Computed values

| formula | symmetry | expt. | theory | remark | result |
|---|---|---|---|---|---|
| Rb₂Cu₂MnTe₄ | C2/m | - | r²SCAN+rVV10 | - | net spin moment 0.4 μB/atom |
| KCuMnSe₂S | Cmcm | - | DFT-r2SCAN | - | per-atom electron population of the occupied Se(4p) states 4.8; Se 4p-band center vs. EF (occupied states) -2.83 eV; per-atom electron population of the occupied S(3p) states 4.9; S 3p-band center vs. EF (occupied states) -3.39 eV |
| Mg₆IrPd₂ | P-3m1 | - | DFT-r2SCAN | - | E_f -0.4 eV atom⁻¹ |
| YbFe₆Ge₆ | P6/mmm | - | DFT-r2SCAN | - | imaginary part of the dielectric constant due to interband transitions at 0.5 eV 60; imaginary part of the dielectric constant due to interband transitions at 0.75 eV 51; imaginary part of the dielectric constant due to interband transitions at 1 eV 37; imaginary part of the dielectric constant due to interband transitions at 1.25 eV 30; imaginary part of the dielectric constant due to interband transitions at 1.5 eV 29; imaginary part of the dielectric constant due to interband transitions at 2 eV 22 |
| AgAu₂Zn₈ | Immm | - | DFT-r2SCAN | - | optical dielectric constant (real part, 633 nm) -21; imaginary part of the relative permittivity at 633 nm 19 |
| Ca₂PdPtZn | Imm2 | - | DFT-r2SCAN | - | density of states at the Fermi level with spin-orbit coupling 0.40 per eV per atom |
| diindium pentatelluride(II) | - | volume 35.19 Å³/atom (diffraction) | r²SCAN+rVV10 | - | V/N 35 Å³ per atom |
| BaDy₂CuO₅ | Pnma | - | DFT-HSE06 | 4f levels left out | calculated E_gap 3.8 eV |
| NaTl3Ce2Se6 | C2/m | - | r²SCAN+rVV10 | - | E_f -1.3 eV atom⁻¹ |
| FePd₆ | C2/m | - | DFT-r2SCAN | - | local magnetic moment on Fe 3.59 μ_B |
| Bi₄CoFe₃O₁₂ | P1 | - | r²SCAN+U | - | net spin moment 0.0 μB/atom |
| CuHgSBr | Pmma | - | r²SCAN+rVV10 | - | energy separation ΔE to the next valence band 0.00 eV |